1. MgGeSn4O6 [P4mm]: rev-vdW-DF2 calculated smallest valence-to-conduction band gap at the same k-point 1.064 eV
2. Mo7Co [Cmmm]: DFT-PBE (remark: doubtful: it includes the strain energy of another functional's geometry) E_form 0.1 eV/atom
3. anatase (titanium(IV) oxide), [001] axis strained uniaxially by -2.4%: rev-vdW-DF2 calculated bandgap energy 1.9 eV [measured: unstrained TiO2 (anatase, I41/amd): band gap = 3.2 eV (bulk value)]
4. ordered In0.5Ga1.5O3 [R3]: GFN1-xTB (tight binding) atomic volume 11 Å^3/atom
5. ScInAl2O6 [P-3m1], P = 9 GPa: DFT-PBEsol average electron effective mass 0.45 m0
6. SnSi5 [P21/m], biaxial ε∥ = +1%, (001) plane: r2SCAN+rVV10 calculated smallest valence-to-conduction band gap at the same k-point 0.452 eV
7. Bi2FeAlO6 [P4/mmm]: DFT-PBE (remark: doubtful) maximum site-projected spin moment 2.288 Bohr magnetons
8. YInAlN3 [Imm2]: PET-OMat-S (machine-learned potential) (remark: without LO-TO splitting) highest Γ-point phonon frequency 575 1/cm
9. LaSn3 (lanthanum tristannide) [Pm-3m], in the LaPb3 lattice: rev-vdW-DF2 (remark: without LO-TO splitting) highest Γ-point phonon frequency 113 1/cm
10. Al2SeS, sheet, on the lattice of Ga2SeS: DFT-r2SCAN (remark: without LO-TO splitting) highest Γ-point phonon frequency 477 1/cm
11. TiWGe [P-62m], biaxial ε∥ = +1%, (11-20) plane: DFT-r2SCAN atomic volume 16 Å^3/atom
12. LaRu3Si2 [P6/mmm], [0001] axis strained uniaxially by -1.5%: DFT-PBEsol density of states N(E) averaged over approximately EF ± 0.2 eV 0.882 states/eV per atom
13. face-centered cubic aluminium: DFT-PBE density of states N(E) averaged over approximately EF ± 0.2 eV 0.378 states/eV per atom, average vF 14.85 10⁵ m/s
14. Sr2SbVO6 [Pm], -2% uniaxial strain along [100]: SevenNet-l3i5 (machine-learned potential) total energy per atom referenced to zero strain 1.939 meV per atom, applied uniaxial stress (σ > 0 for tension) -1.832 GPa
15. MnCoOS [Cm], -1% uniaxial strain along [010]: DFT-PBE calculated bandgap energy 0.0 eV
16. NbW2Mo3 [C2/m], biaxial ε∥ = -1.6%, (001) plane: DFT-PBE density of states N(E) averaged over approximately EF ± 0.2 eV 0.477 states/eV per atom
17. InAlO3 [R3c]: SevenNet-0 (machine-learned potential) E_form -2.3 eV/atom
18. ordered Hf0.5Zr0.5GeO4 [P-4m2]: HSEsol calculated smallest valence-to-conduction band gap at the same k-point 4.906 eV
19. SiO2 (silicon(IV) oxide) [P1]: DFT-PBE atomic volume 17 Å^3/atom [measured: volume = 14.74 Å³/atom (diffraction)]
20. Ca2Pd3Ge [R-3m]: SevenNet-0 (machine-learned potential) atomic volume 19 Å^3/atom
21. Co3PdSi4 [R3]: DFT-PBEsol density of states N(E) averaged over approximately EF ± 0.2 eV 0.420 states/eV per atom
22. CoPd2Ni [Pmm2]: EAM (force field) bulk modulus K 174 GPa
23. antiperovskite Sc3AlN: DFT (LDA) crystallographic density Dx 3.602 g/cm3, mean nearest-neighbour (NN) spacing 2.343 Å, lattice parameter along the a axis 4.328 Å, ⟨d⟩ from the Al site to its 12 NNs 3.060 Å [measured: a = 4.4 Å (cubic)]
24. tetragonal platinous sulfide, biaxial ε∥ = -2%, (001) plane: GFN1-xTB (tight binding) (remark: doubtful: it relaxed to a cell whose proportions differ from the given one's by over 8%) lowest Γ-point phonon frequency excluding acoustic modes (imaginary reported as negative) 74.28 1/cm